Computed values

* Na2HgSn (space group F-43m, no. 216), Ag-on-Hg substitution, 1 in every 8 substituted: DFT (PBEsol) lattice parameter a 7.175 Å, ⟨d⟩ from the doped site to its 8 NNs 3.054 Å, atomic volume change ΔΩ/Ω0 -1.186 %
* zinc-blende HgSe: DFT (PBE) lattice parameter a 6.260 Å, calculated density 7.568 g cm⁻³, mean nearest-neighbour distance 2.711 Å, avg. distance from Se to its 4 NNs 2.711 Å; vs observed: a = 6.08 Å, density 8.245 g/cm³ (298 K)
* SnGe (space group P3m1): r2SCAN meta-GGA lattice parameter a 4.332 Å, c 10.71 Å
* TaNi2 (space group I4/mmm, no. 139), Ti-on-Ta substitution, dopant: Ti, 20%: DFT (PBEsol) lattice parameter a 3.119 Å, c 7.785 Å, ⟨d⟩ from the doped site to its 10 NNs 2.554 Å, atomic volume change ΔΩ/Ω0 -1.143 %
* ordered Sn0.5Si0.5O2 (space group Cmmm, no. 65), F-on-O substitution (next to 1 Si), biaxial ε∥ = +0.8% on (001) ≡ {001}_tet, 6.25% F: DFT (PBEsol) lattice parameter a 6.329 Å, lattice parameter b 6.487 Å, c 2.977 Å, average distance from the dopant site to its nearest neighbor 1.751 Å, atomic volume change ΔΩ/Ω0 1.254 %
* Cs2Rb2Cl3Br (space group Pmm2, no. 25), Te-on-Cl substitution (next to 4 Br, 2 Cl, 4 Cs and 4 Rb), biaxial ε∥ = +0.8% on (100) ≡ {110}_tet, 16.7% Te: DFT (PBE) lattice parameter a 5.981 Å, lattice parameter b 5.921 Å, c 8.395 Å, ⟨d⟩ from the doped site to its 14 NNs 3.958 Å, atomic volume change ΔΩ/Ω0 2.519 %
* In3Te4 (space group Fd-3m, no. 227): r2SCAN meta-GGA lattice parameter a 12.45 Å
* Sc2PCl2I, Br-on-I substitution in a sheet, 1 in every 4 substituted: DFT (PBEsol) lattice parameter a 3.685 Å, lattice parameter b 7.157 Å, distance between the outermost atomic planes 8.697 Å, ⟨d⟩ from the doped site to its 3 NNs 2.786 Å, per-atom area change ΔA/A0 -1.445 %
* W2Mo2Se3Te5 (space group P3m1, no. 156), vanadium-on-W substitution (next to 6 Se), dopant: V, 16.7%: rev-vdW-DF2 lattice parameter a 3.452 Å, c 27.15 Å, ⟨d⟩ from the doped site to its 6 NNs 2.529 Å, atomic volume change ΔΩ/Ω0 -0.683 %
* ordered Ge1.5Si1.5C (space group R3m, no. 160): DFT (PBE) lattice parameter a 3.551 Å, c 36.00 Å
* SiGeN2O (space group P2_1, no. 4): DFT-LDA lattice parameter a 5.330 Å, lattice parameter b 4.951 Å, c 5.348 Å, calculated density 3.811 g cm⁻³, mean nearest-neighbour distance 1.685 Å, interaxial angle β in the conventional cell 116.6 °
* HfSSe (space group P3m1), As substituting for Se (site 4 of 5), 6.67% As: PBE+D3(BJ) lattice parameter a 3.654 Å, c 29.34 Å, ⟨d⟩ from the doped site to its 3 NNs 2.674 Å, atomic volume change ΔΩ/Ω0 -1.084 %
* antiperovskite Fe3PdN, O-on-N substitution, dopant: O, 25%: DFT (PBEsol) lattice parameter a 3.809 Å, ⟨d⟩ from the doped site to its 6 NNs 1.940 Å, atomic volume change ΔΩ/Ω0 0.764 %
* MgZn4SSe4 (space group R3m): DFT (PBE) lattice parameter a 4.041 Å, c 49.71 Å, calculated density 4.490 g cm⁻³, mean nearest-neighbour distance 2.454 Å, min. internuclear distance 2.354 Å
* B4SbP3 (space group P-43m, no. 215): DFT (PBE) lattice parameter a 4.729 Å
* Mo4CoPtNi2 (space group P4/mmm): DFT (PBEsol) lattice parameter a 3.716 Å, c 7.683 Å, calculated density 11.82 g cm⁻³, mean nearest-neighbour distance 2.608 Å, avg. distance from Co to its 12 NNs 2.610 Å
* Li2AgSn2 (space group I41/amd): DFT (PBEsol) lattice parameter a 4.553 Å, c 19.80 Å, calculated density 5.813 g cm⁻³, mean nearest-neighbour distance 2.735 Å, min. internuclear distance 2.728 Å; vs observed: a = 4.563, c = 20.182 Å (single crystal, single-crystal X-ray diffraction)
* GeSi2N4 (space group Pm, no. 6), Sb-on-Ge substitution (site 2 of 2), 1 in every 4 substituted: DFT (PBE) lattice parameter a 7.795 Å, lattice parameter b 3.001 Å, c 8.086 Å, ⟨d⟩ from the doped site to its 4 NNs 2.027 Å, atomic volume change ΔΩ/Ω0 3.146 %
* IrCo2Ni3Al6 (space group Fmmm, no. 69), Cu-on-Ni substitution (8-fold site), 1 in every 6 substituted: DFT (PBE) lattice parameter a 5.776 Å, lattice parameter b 5.778 Å, c 17.82 Å, ⟨d⟩ from the doped site to its 8 NNs 2.533 Å, atomic volume change ΔΩ/Ω0 0.644 %
* TiNbAlC (space group P-6m2, no. 187): DFT (PBEsol) lattice parameter a 3.051 Å, c 13.80 Å
* wurtzite InN (space group P63mc): DFT (PBE) lattice parameter a 3.583 Å, c 5.791 Å; vs observed: a = 3.545, c = 5.703 Å (wurtzite, 298 K)
* B2AsSb (space group R3m), Zn substituting for B (next to 3 As and 1 Sb), 1 in 14: DFT-LDA lattice parameter a 3.538 Å, c 17.45 Å, ⟨d⟩ from the doped site to its 4 NNs 2.363 Å, atomic volume change ΔΩ/Ω0 3.012 %
* Cd2HgS2Se (space group P3m1), Cl substituting for Se, 1 in 4: DFT (PBE) lattice parameter a 4.293 Å, c 10.54 Å, ⟨d⟩ from the doped site to its 4 NNs 2.838 Å, atomic volume change ΔΩ/Ω0 1.514 %
* HfTi3O8 (space group P2/m), Nb substituting for Ti (site 1 of 2), 1 in 6: DFT (PBEsol) lattice parameter a 4.675 Å, lattice parameter b 3.032 Å, c 9.339 Å, ⟨d⟩ from the doped site to its 6 NNs 1.994 Å, atomic volume change ΔΩ/Ω0 1.791 %
* BiAs (space group R3m, no. 160): DFT (PBEsol) lattice parameter a 4.183 Å, c 10.77 Å, calculated density 8.667 g cm⁻³, mean nearest-neighbour distance 2.825 Å, min. internuclear distance 2.825 Å
* La2Zr2O7 (space group Fd-3m): DFT (PBEsol) lattice parameter a 10.74 Å, calculated density 6.141 g cm⁻³, mean nearest-neighbour distance 2.159 Å, avg. distance from La to its 8 NNs 2.540 Å; vs observed: a = 10.793 Å (298 K), density 6.07 g/cm³ (pyrochlore, single crystal, X-ray density, X-ray diffraction)
* AgCuNiSn (space group Pmm2): DFT (PBE) lattice parameter a 4.470 Å, lattice parameter b 5.465 Å, c 5.113 Å
* ordered Ta0.5Nb0.5C (space group R-3m, no. 166): DFT (PBE) lattice parameter a 3.169 Å, c 15.53 Å, calculated density 10.99 g cm⁻³, mean nearest-neighbour distance 2.235 Å, min. internuclear distance 2.230 Å
* YRu2Si2 (space group I4/mmm): r2SCAN meta-GGA lattice parameter a 4.168 Å, c 9.532 Å; vs observed: a = 4.158, c = 9.546 Å (ThCr2Si2-type body-centered tetragonal, quoted experimental structure)
* Na2BrF (space group P4/mmm), Cl substituting for Br, 1 in 8: DFT (PBE) lattice parameter a 3.913 Å, c 5.463 Å, ⟨d⟩ from the doped site to its 6 NNs 2.687 Å, atomic volume change ΔΩ/Ω0 -1.587 %
* WGeSi (space group Cm, no. 8): DFT (PBEsol) lattice parameter a 12.21 Å, lattice parameter b 4.606 Å, c 4.618 Å, calculated density 11.12 g cm⁻³, mean nearest-neighbour distance 2.626 Å, interaxial angle β in the conventional cell 101.0 °
* AlSb, (100) film, about 14 Å thick: DFT (PBE) lattice parameter a 3.139 Å, lattice parameter b 5.466 Å, mean nearest-neighbour distance 2.809 Å, distance between the outermost atomic planes 11.24 Å